First-principles data

At the DD-PBE0 level, the point defect Se_Te in TeI4 (tellurium tetraiodide) in P-1, #2 (1 in 6) shows a theoretical widest gap near the Fermi level of 1.645 eV and a theoretical gap between filled and empty levels of 1.645 eV. According to hybrid DFT (HSE06), Si substituting for P in CuGa3P2Se2 in P-4m2 (25% Si) has a theoretical widest gap near the Fermi level of 1.383 eV and a theoretical gap between filled and empty levels of 0.000 eV. At the AM05 level, ilmenite magnesium titanate shows a theoretical widest gap near the Fermi level of 3.608 eV and a theoretical gap between filled and empty levels of 3.608 eV. In the lab, MgTiO3 (R-3) shows a band gap of 3.7 eV (geikielite). At the DFT-LDA level, In2S3 in R-3c shows a theoretical widest gap near the Fermi level of 0.226 eV and a theoretical gap between filled and empty levels of 0.226 eV. In experiments on In2S3 (I41/amd), the band gap is 2.12 eV (powder, optical characterisation).